* TiMoN2 in P-6m2: SevenNet-l3i5 (machine-learned potential) (remark: without LO-TO splitting) highest Γ-point phonon frequency 639 cm⁻¹
* RuCuTi2 in P4/mmm: DFT (PBEsol) (remark: without LO-TO splitting) highest Γ-point phonon frequency 322 cm⁻¹
* RuRhNiAl3 in P4mm: PET-OMAD-S (machine-learned potential) (remark: without LO-TO splitting) highest Γ-point phonon frequency 375 cm⁻¹
* L12 PtCu3, ε = +2.4% along [001], all other strain components zero: PET-OMat-S (machine-learned potential) (remark: without LO-TO splitting) highest Γ-point phonon frequency 214 cm⁻¹
* SbIn in Pm-3m, using the RhIn cell parameters: DFT (PBE) (remark: without LO-TO splitting) highest Γ-point phonon frequency 223 cm⁻¹; vs experiment: unstrained SbIn (zincblende, F-43m): highest zone-centre phonon = 179.6 cm⁻¹ (300 K, polarized micro-Raman)
* B2AsSb in R3m, (11-20) biaxial strain, ε = +3%: DFT (PBEsol) (remark: without LO-TO splitting) highest Γ-point phonon frequency 629 cm⁻¹
* CaC2 in I4/mmm, (100) biaxial strain, ε = +2.4%: PET-OMAD-S (machine-learned potential) (remark: without LO-TO splitting) highest Γ-point phonon frequency 1835 cm⁻¹; vs experiment: unstrained CaC2 (I4/mmm): highest zone-centre phonon = 1864 cm⁻¹ (powder, Raman at room temperature)
* AlB2-type TaB2 in P6/mmm, -1% biaxial strain in the (11-20) plane: PET-MAD-S 1.6 (machine-learned potential) (remark: without LO-TO splitting) highest Γ-point phonon frequency 858 cm⁻¹